Calculated properties

DFT (r2SCAN) run on Ba3RhO6 (space group C2/m) (remark: not the ground state) finished: lowest optical phonon at the zone centre (negative if imaginary) = 72.69 cm⁻¹
DFT (PBEsol) run on B2PSb (space group R3m, No. 160), [11-20] axis strained uniaxially by +1% (remark: doubtful: differences from other cells or methods may come from unequal k-meshes, smearings or other settings) finished: lowest optical phonon at the zone centre (negative if imaginary) = 82.00 cm⁻¹
DFT (PBEsol) run on BeZn2S3 (space group Imm2, No. 44), external pressure of 6 GPa finished: lowest optical phonon at the zone centre (negative if imaginary) = 88.45 cm⁻¹, mean electronic relative permittivity = 5.916, long-wavelength refractive index (mean over directions) = 2.432
DFT (PBEsol) run on Cs2HfCl4Br2 (space group C2/m, No. 12) finished: lowest optical phonon at the zone centre (negative if imaginary) = 33.15 cm⁻¹, mean electronic relative permittivity = 3.253, long-wavelength refractive index (mean over directions) = 1.804
DFT (r2SCAN) run on Co3PdGeSi3 (space group R3, No. 146) finished: lowest optical phonon at the zone centre (negative if imaginary) = 125.6 cm⁻¹
DFT (PBEsol) run on low-pressure Mg3BN3, [1-100] axis strained uniaxially by +1.5% finished: lowest optical phonon at the zone centre (negative if imaginary) = 47.21 cm⁻¹
DFT (r2SCAN) run on InGa4AlN6 (space group P3m1, No. 156) finished: lowest optical phonon at the zone centre (negative if imaginary) = 64.81 cm⁻¹, mean lattice thermal conductivity at 300 K = 84.67 W/(m K), lattice thermal conductivity across the c axis at 300 K = 106.4 W/(m K), mean lattice thermal conductivity at 300 K with a single isotope of each element = 92.12 W/(m K)
DFT (r2SCAN) run on Zn2GaAl (space group C2/m, No. 12) finished: lowest optical phonon at the zone centre (negative if imaginary) = 69.54 cm⁻¹
PET-MAD-S 1.6 (machine-learned potential) run on Mo2CuRh (space group P4/mmm, No. 123) finished: lowest optical phonon at the zone centre (negative if imaginary) = 126.1 cm⁻¹
PBEsol+D3(BJ) run on Li2HgSiSe2Te2 (space group Fmm2, No. 42) finished: lowest optical phonon at the zone centre (negative if imaginary) = 25.32 cm⁻¹
MACE-MPA-0 (machine-learned potential) run on Sc3Al2AgSe8 (space group R3m) finished: lowest optical phonon at the zone centre (negative if imaginary) = 51.47 cm⁻¹
PET-MAD-S 1.6+D3(BJ) (machine-learned potential) run on YHBr2 (space group P63/mmc, No. 194), -2.4% equibiaxial strain in (0001) finished: lowest optical phonon at the zone centre (negative if imaginary) = 19.41 cm⁻¹
MACE-MPA-0 (machine-learned potential) run on Mn2Co3Al (space group Cmmm) finished: lowest optical phonon at the zone centre (negative if imaginary) = 127.5 cm⁻¹
PET-OMat-S (machine-learned potential) run on Ni2CuAl (space group I4/mmm, No. 139), (001) plane strained biaxially by +1%, remaining dimensions unchanged finished: lowest optical phonon at the zone centre (negative if imaginary) = 179.9 cm⁻¹
r2SCAN+D3(BJ) run on Mg2SnSiN4 (space group I-42m, No. 121), [100] axis strained uniaxially by -4.5% finished: lowest optical phonon at the zone centre (negative if imaginary) = 202.6 cm⁻¹, mean electronic relative permittivity = 4.891, long-wavelength refractive index (mean over directions) = 2.212
DFT (PBEsol) run on rhombohedral BaTiO3 (space group R3m) finished: lowest optical phonon at the zone centre (negative if imaginary) = 163.4 cm⁻¹, mean lattice thermal conductivity at 300 K = 6.171 W/(m K), lattice thermal conductivity across the c axis at 300 K = 6.339 W/(m K), lattice thermal conductivity along the c axis at 300 K = 5.835 W/(m K), mean lattice thermal conductivity at 300 K with a single isotope of each element = 6.194 W/(m K); vs measured: BaTiO3 (P4mm): thermal conductivity = 6 W/(m K) (300 K), thermal conductivity = 5.5 W/(m K) (in the basal plane, 300 K, steady state), thermal conductivity = 2.6 W/(m K) (single crystal, along c, 295 K, frequency-domain thermoreflectance)